r²SCAN gives Nb$_5$Pb intermetallic in #65 a unit-cell edge length a of 4.678 Å, a lattice parameter b of 13.84 Å, a unit-cell edge length c of 3.498 Å, a mass density of 9.851 g/cm^3 and a ⟨d$_{NN}$⟩ of 2.845 Å.
PBEsol gives CsGdSeS in #10 a unit-cell edge length a of 7.200 Å, a lattice parameter b of 4.158 Å, a unit-cell edge length c of 8.448 Å, a mass density of 5.496 g/cm^3, a ⟨d$_{NN}$⟩ of 2.975 Å and an angle β between the conventional lattice vectors a and c of 106.5 °.
r²SCAN gives Na$_6$CdSn$_2$ intermetallic in #12 a unit-cell edge length a of 10.25 Å, a lattice parameter b of 5.457 Å, a unit-cell edge length c of 9.352 Å, a mass density of 3.117 g/cm^3, a ⟨d$_{NN}$⟩ of 3.041 Å and an angle β between the conventional lattice vectors a and c of 96.64 °.
HSE06 gives SrBi2O6 in P-31m (at 7.5 GPa) a unit-cell edge length a of 5.491 Å, a unit-cell edge length c of 5.069 Å, a mass density of 7.547 g/cm^3, a ⟨d$_{NN}$⟩ of 2.120 Å, a minimum first-shell distance around Sr of 2.470 Å and a distance from Sr to its farthest first-shell neighbor of 2.470 Å. Experiment gives SrBi2O6 (P-31m) at ambient pressure a = 5.541, c = 5.34 Å (diffraction).
r²SCAN gives trirutile Ta$_2$VO$_6$ (remark: not the ground state) a unit-cell edge length a of 4.773 Å, a unit-cell edge length c of 9.105 Å, a mass density of 8.146 g/cm^3 and a ⟨d$_{NN}$⟩ of 1.996 Å. Experimentally, it has a = 4.758, c = 9.159 Å (trirutile).
r²SCAN gives TaB (tantalum boride) in #63 a unit-cell edge length a of 3.282 Å, a lattice parameter b of 8.693 Å, a unit-cell edge length c of 3.157 Å, a mass density of 14.14 g/cm^3, a ⟨d$_{NN}$⟩ of 2.143 Å and a minimum first-shell distance around Ta of 2.396 Å. When it is measured, a = 3.28, b = 8.67, c = 3.15 Å (polycrystal, X-ray diffraction, on the paper's own axes) and the density is 14.28 g/cm³.
r²SCAN predicts that La$_2$Ni$_4$CuSi$_3$ (lanthanum nickel copper silicide) in #115 has a unit-cell edge length a of 4.116 Å, a unit-cell edge length c of 9.489 Å, a mass density of 6.821 g/cm^3, a ⟨d$_{NN}$⟩ of 2.520 Å, a minimum first-shell distance around Cu of 2.394 Å and a distance from Cu to its farthest first-shell neighbor of 2.394 Å.
r²SCAN predicts that a sheet of CdI2 has a unit-cell edge length a of 4.287 Å, a ⟨d$_{NN}$⟩ of 3.013 Å and a geometric thickness (center to center of the outermost atoms) of 3.438 Å.
PBEsol predicts that MnCo2Ge in Fm-3m has a unit-cell edge length a of 5.653 Å, a mass density of 9.025 g/cm^3, a ⟨d$_{NN}$⟩ of 2.448 Å, a minimum first-shell distance around Ge of 2.448 Å and a distance from Ge to its farthest first-shell neighbor of 2.448 Å. In the lab, it shows a = 5.75 Å (L2_1).
r²SCAN predicts that TlFeSe2 in C2/m (-1% uniaxial strain along [010]) (remark: not the ground state; doubtful) has a unit-cell edge length a of 12.04 Å, a lattice parameter b of 5.201 Å, a unit-cell edge length c of 7.080 Å, a mass density of 7.104 g/cm^3, a ⟨d$_{NN}$⟩ of 2.463 Å and a minimum first-shell distance around Tl of 3.137 Å. Measurements on TlFeSe2 (C2/m) find a = 11.968, b = 5.48, c = 7.095 Å (powder X-ray diffraction, on the paper's own axes).
r²SCAN predicts that Zr$_4$TaN$_4$ (zirconium tantalum nitride) in #87 has a unit-cell edge length a of 7.090 Å, a unit-cell edge length c of 4.639 Å, a mass density of 8.570 g/cm^3 and a ⟨d$_{NN}$⟩ of 2.218 Å.
r²SCAN predicts that pyrite-type PbO$_2$ has a unit-cell edge length a of 5.367 Å, a mass density of 10.28 g/cm^3 and a ⟨d$_{NN}$⟩ of 2.191 Å. Experiment gives PbO2 (P42/mnm) a density of 9.3 g/cm³.